Computed values

With EAM (force field), we obtain for niobium (Im-3m, #229) (under 10 GPa) a volume of 17.1 Å³/atom. Experiment gives Nb (Im-3m) at ambient pressure a volume of 18.07 Å³/atom (diffraction).
With DFT-r2SCAN, we obtain for Hf2CuAl (Fm-3m) a volume of 17.7 Å³/atom.
With PET-OMAD-S (machine-learned potential), we obtain for ZrHfC2 (P4/mmm) a volume of 12.5 Å³/atom.
Calculations on B2 ruthenium monosilicide with DFT-PBEsol yield a volume of 12.3 Å³/atom.
With PET-OMAD-S (machine-learned potential), we obtain for layered LiRhO₂ a volume of 9.3 Å³/atom.
With DFT-r2SCAN, we obtain for AlB2-type yttrium diboride a volume of 12.1 Å³/atom. Experimentally, it has a volume of 12.12 Å³/atom (diffraction).
Calculations on spinel zinc indium sulfide with DFT-PBE yield a volume of 22.1 Å³/atom. In experiments on it, the volume is 21.21 Å³/atom (diffraction).
With DFT-PBE, we obtain for ordered CuI₀.₂₅Cl₀.₇₅ (P-43m, #215) a volume of 22.0 Å³/atom.
Calculations on LaZn (R-3m, #166) with DFT-r2SCAN yield a volume of 26.4 Å³/atom. In experiments on LaZn (Pm-3m), the volume is 26.37 Å³/atom (diffraction).
Calculations on barium copper sulfur fluoride (P4/nmm, #129) with DFT (LDA) yield a volume of 17.7 Å³/atom.
Calculations on hcp Cd (P63/mmc) (+0.8% uniaxial strain along [0001]) with PET-OMat-S (machine-learned potential) yield a volume of 22.7 Å³/atom. As measured, unstrained Cd (P63/mmc) has a volume of 21.59 Å³/atom (diffraction).
With PET-OMAD-S (machine-learned potential), we obtain for IrCu (P4/mmm) a volume of 12.9 Å³/atom.
With DFT-r2SCAN, we obtain for rock-salt lead telluride a volume of 34.9 Å³/atom. In experiments on it, the volume is 33.60 Å³/atom (diffraction).
Calculations on IrCuAl (F-43m, #216) with PET-OMAD-S (machine-learned potential) yield a volume of 14.9 Å³/atom.
Calculations on half-Heusler titanium cobalt antimonide (F-43m, #216) (under 4 GPa) with DFT (LDA) yield a volume of 15.6 Å³/atom.
Calculations on hcp hafnium (P6₃/mmc, #194) with AM05 yield a volume of 21.5 Å³/atom. Experimentally, it has a volume of 22.38 Å³/atom (diffraction).